Calculated properties

Crystal & Symmetry & Case & Theory & Result & measured \\
\hline
hcp Hf & P63/mmc, no. 194 & - & DFT-PBE & volume 22.6 Å³/atom & volume = 22.38 Å³/atom (diffraction) \\
Heusler LiAg2Sn & - & - & LAK & volume 19.8 Å³/atom & volume = 17.90 Å³/atom (293 K, diffraction) \\
θ-TaN & P-6m2, no. 187 & under uniaxial strain of +3% in the [0001] direction & DFT-PBE & volume 11.2 Å³/atom & unstrained TaN (P-6m2): volume = 10.78 Å³/atom (diffraction) \\
Sc2InAlN4 & Cmmm & - & mBJ & hole mass (harmonic mean over directions) 0.436 m_e & - \\